Computed values

HSE run on tetragonal Hf₂Ba₃O₇ [I4/mmm] finished: calculated electronic band gap = 5.2 eV
r2SCAN+rVV10 run on rhombohedral barium zirconium borate [R-3] finished: calculated electronic band gap = 4.9 eV
DD-r2SCANH with spin-orbit coupling run on tetragonal In₂CdGeN₄ [I-42m] finished: calculated electronic band gap = 1.2 eV
HSE run on LiV3O6 [R3] finished: calculated electronic band gap = 1.2 eV
HSE06+D3 run on tetragonal ordered ZnTe₀.₅S₀.₅ [P-4m2] finished: calculated electronic band gap = 1.9 eV [measured: ZnTe0.5S0.5 (alloy): band gap = 2.36 eV]
HSE run on rhombohedral Sr₂OCN₂ [R-3m] finished: calculated electronic band gap = 4.9 eV
HSE run on orthorhombic Cu₂Rb₂Cl₅ [Pnma] finished: calculated electronic band gap = 0.5 eV
HSE run on hexagonal BaZnBO₃F [P-6] finished: calculated electronic band gap = 5.5 eV [measured: optical gap = 5.56 eV (UV cut-off)]
GW (G0W0 from HSE06) run on triclinic MgCl₆ [P-1] finished: calculated electronic band gap = 6.0 eV
DD-r2SCANH with spin-orbit coupling run on dolomite-type SrSnB₂O₆ finished: calculated electronic band gap = 7.7 eV
HSEsol run on monoclinic SnZnCu₂TeSe₃ [Cm] finished: calculated electronic band gap = 0.6 eV
G0W0 with spin-orbit coupling run on trigonal Cd₃Te₂S [P3m1] finished: calculated electronic band gap = 1.0 eV
HSE run on Cd2TeSe [P-4m2] finished: calculated electronic band gap = 1.4 eV
HSE run on BaSrSiS4 [P21/m] finished: calculated electronic band gap = 4.0 eV
HSE run on half-Heusler SnInLi [F-43m] finished: calculated electronic band gap = 0.0 eV
HSE run on NaBiHf2O6 [Pmn21] finished: calculated electronic band gap = 4.4 eV
HSE run on LiAsO3 [R3c] finished: calculated electronic band gap = 3.4 eV
HSE run on tetragonal Ga₂CuAsS₂ [I-4m2] finished: calculated electronic band gap = 1.2 eV
r2SCAN+rVV10 run on monoclinic RuDySr₂O₆ [P2₁/c] (remark: 4f levels left out) finished: calculated electronic band gap = 1.1 eV
HSE run on triclinic Cu₂KAsS₃ [P-1] finished: calculated electronic band gap = 2.4 eV
HSE run on monoclinic CoTeO₄ [P2₁/c] finished: calculated electronic band gap = 2.1 eV [measured: band gap = 2.42 eV (dirutile-type monoclinic, optical absorption spectroscopy)]
HSE run on tetragonal germanium ditelluride [I-42d] finished: calculated electronic band gap = 0.8 eV [measured: GeTe2 (phase not stated): optical gap = 0.82 eV (film, annealed at 100 °C, partly crystallised, Tauc plot)]
PBE0 run on rhombohedral copper chromium disulfide [R3m] finished: calculated electronic band gap = 2.4 eV [measured: CuCrS2 (R3m): band gap = 0.83 eV (nanostructure, UV-vis-NIR absorption)]
r2SCANh run on orthorhombic V₂CaO₅ [Pmmn] finished: calculated electronic band gap = 2.5 eV